AlInCu2O4 (010) [C2/m, #12], 6.1 Å slab by DFT (PBEsol) -> theoretical VBM–CBM gap 0.5 eV
gamma-TaNO by PET-OMat-S (machine-learned potential) -> V/N 14 Å³/atom; vs experiment: volume = 13.51 Å³/atom (diffraction)
diamond-cubic Ge (001), 9.9 Å film with H-terminated surfaces by PBE+D3(BJ) -> theoretical direct gap Eg,dir 1.093 eV
GaYMg [P-62m, #189] by PET-OMAD-S (machine-learned potential) -> ΔEf -0.5 eV atom⁻¹
GeSb2SeTe3 [R3m, #160], 2D form, 1-layer slab by rev-vdW-DF2 (remark: doubtful) -> ionisation energy 6.0 eV
RhIrO4 [Cmmm, #65] by DFT-LDA -> electronic density of states near the Fermi level (within about 0.4 eV) 0.516 states/eV per atom
ReBa2GeO6 [P-3m1, #164] by DFT (PBE) (remark: doubtful: it includes the strain energy of another functional's geometry) -> excess enthalpy over a mechanical mixture of P63/mmc BaReO3 and P63/mmc BaGeO3 61.68 meV/atom
chalcopyrite GaCuSe2 [I-42d, #122] by DFT (PBEsol) -> theoretical E_LUMO − E_HOMO 0.097 eV
BN [F-43m] by MACE-MPA-0 (machine-learned potential) -> V/N 6 Å³/atom; vs experiment: volume = 5.91 Å³/atom (diffraction)
Hg3ZnS2Te2 [Cm] by Stillinger-Weber (force field) -> V/N 28 Å³/atom
Al2ScLaO6 [P-3m1, #164] by HSE06 hybrid DFT -> theoretical VBM–CBM gap 5.1 eV
RbCs, (010) surface slab, about 13 Å thick, orientation given in the ordered crystal's axes, with sodium in place of the outermost cesium by DFT (PBEsol) -> electronic density of states near the Fermi level (within about 0.2 eV) 0.986 states/eV per atom
W3Au [Fm-3m] by RPBE -> electronic density of states near the Fermi level (within about 0.4 eV) 1.037 states/eV per atom
LaSbTe [P4/nmm, #129] by r2SCAN meta-GGA -> a 4.413 Å, lattice constant c 9.742 Å; vs experiment: a = 4.44 Å
Sn3In [I4/mmm, #139] by revPBE -> ΔEf 0.1 eV atom⁻¹
Cu2NF [P-4m2, #115] by DFT (PBEsol) -> a 2.875 Å, lattice constant c 5.543 Å
La3Rh3Sn2Sb [Amm2] by DFT (PBE) -> electronic density of states near the Fermi level (within about 0.4 eV) 0.505 states/eV per atom, excess enthalpy over a mechanical mixture of P-62m LaRhSn and P-62m LaRhSb -14.62 meV/atom
SiC [P3m1, #156], boron dopant on a carbon site (B_C) (site 5 of 5), 1 out of 20 by PET-OMat-S (machine-learned potential) -> substitution energy E_sub 2.0 eV
ferroelectric orthorhombic ZrO2 (100), 5.3 Å slab by rSCAN (remark: doubtful: it includes the strain energy of another functional's geometry) -> surface energy per unit area 1.3 J/m²; vs experiment: ZrO2 (monoclinic, P21/c): mean surface energy = 2.9 J/m² (surface enthalpy, hydrated surface, averaged over facets, calorimetry on nanoparticles)
alpha-ZrSi (010), 5.7 Å slab by DFT (PBE) (remark: doubtful: it includes the strain energy of another functional's geometry) -> surface energy per unit area 1.8 J/m²
ZrHfSi4 (100) [Pmma, #51], 3.7 Å slab by vdW-DF-C09 -> work function φ 4.1 eV
GaInAs2 [Pmn21, #31] by LAK -> theoretical direct gap Eg,dir 0.824 eV; vs experiment: Ga0.5In0.5As (alloy, F-43m): band gap = 0.72 eV (polycrystal, 300 K, direct, n = 5e16 to 2.5e18 cm-3, photoconductivity)
Li3AgBe4P4 [I4mm], neutral P vacancy (site 1 of 3), 24-atom cell, from the pure elements by MACE-MPA-0 (machine-learned potential) -> formation enthalpy 1.4 eV
ZrHf3Si4S4 [I4mm, #107] by PET-OMat-S+D3(BJ) (machine-learned potential) -> B0 140 GPa